Computed values

The (010) surface of GaAl4P4As (Cm) (5.8 Å film) was studied in HSE06, where its calculated smallest direct gap equals 1.298 eV.
The (100) surface plane of cesium platinum mercury bromide Cs₂PtHgBr₆ (I4/mmm, No. 139) (15.6 Å film) was studied in HSE12, where its calculated smallest direct gap equals 2.406 eV.
Cs₂CaClI₃ (Immm, No. 71) was studied in HSE06, where its calculated smallest direct gap equals 5.091 eV.
A free-standing 2D crystal of molybdenum ditelluride (P6̄m2, No. 187) (1 layer) was studied in HSE06, where its calculated smallest direct gap equals 1.491 eV and its hole mass (harmonic mean over directions) equals 0.554 m_e. Experimentally, bulk MoTe2 (P63/mmc) has a smallest direct gap of 1.06 eV (spectroscopic ellipsometry).
Within HSE06+D3(BJ), a free-standing 2D crystal of Mo₅S₆Se₄ (Cm, No. 8) (2 layers) is found to have a calculated smallest direct gap of 1.993 eV.
The (010) surface of SrZn2F6 (C2/m) (4.0 Å film) was studied in HSE06, where its calculated smallest direct gap equals 6.936 eV.
In₄AlP₂As₃ (Cm, No. 8) was studied in rMS-RPBEl, where its calculated smallest direct gap equals 0.630 eV.
Within HSEsol+SOC, orthorhombic TlO₄Cl is found to have a calculated smallest direct gap of 6.030 eV.
The (010) surface of BaV2O6 (P21/c) (7.9 Å film) was studied in r²SCAN, where its calculated smallest direct gap equals 2.800 eV.
Within HISS+SOC, the rubidium strontium bismuth oxide RbSr₂BiO₅ (Immm, No. 71) is found to have a calculated smallest direct gap of 3.850 eV.
Within HSEsol, the (100) surface plane of K₂CdSbH (P2₁/m, No. 11) (14.1 Å film) is found to have a calculated smallest direct gap of 1.283 eV.
The (100) surface plane of Hg₂SeTe (Pmn2₁, No. 31) (4.5 Å film) was studied in HSE12, where its calculated smallest direct gap equals 2.170 eV.
silicon carbide (Amm2, No. 38) was studied in HISS, where its calculated smallest direct gap equals 1.518 eV. Experimentally, SiC (3C, F-43m) has a smallest direct gap of 6.0 eV (298 K).
The (010) surface plane of cadmium tin zinc oxide CdSnZnO₃ (P2₁/m, No. 11) (8.8 Å film) was studied in PBEsol+U (remark: doubtful), where its calculated smallest direct gap equals 1.013 eV.
The (100) surface of MgZn2Se2Te (Imm2) (8.3 Å film) was studied in HSE06, where its calculated smallest direct gap equals 3.070 eV.
Within r2SCAN+rVV10, the (111) surface plane of sodium palladium hydride Na₂PdH₆ (Fm3̄m, No. 225) (12.5 Å film) is found to have a calculated smallest direct gap of 3.510 eV.